Computed values

formula & symmetry & case & method & remark & volume per atom [A^3/atom] & measured \\
\hline
AuCuAl$_{4}$ & I422 & uniaxially strained by +1% along [001] & MACE-MPA-0 (machine-learned potential) & - & 16 & - \\
Na2Au2TeSe & P4mm & - & PBEsol & - & 23 & - \\
Mo3ReS8 & Pm & +1.6% biaxial strain in the (001) plane & GFN1-xTB (tight binding) & doubtful: it relaxed to a cell whose proportions differ from the given one's by over 8% & 18 & - \\
spinel CdGa$_{2}$O$_{4}$ & - & uniaxially strained by -1% along [110] & PET-MAD-S 1.6 (machine-learned potential) & - & 11 & - \\
RbCo2F5 & Imma & - & PBE+U & - & 16 & - \\
alpha-quartz SiO$_{2}$ & P3$_{2}$21 & - & SevenNet-l3i5 (machine-learned potential) & - & 13 & volume 12.58 Å³/atom (298 K, diffraction) \\
8H-ZnS & P63mc & -0.75% uniaxial strain along [0001] & SevenNet-0 (machine-learned potential) & - & 20 & unstrained ZnS (8-layer polytype, P63mc): volume 19.71 Å³/atom (diffraction) \\
H$_{2}$SO$_{4}$ & P2$_{1}$2$_{1}$2$_{1}$ & - & SevenNet-l3i5+D3(BJ) (machine-learned potential) & - & 11 & H2SO4 (C2/c): volume 11.15 Å³/atom (diffraction) \\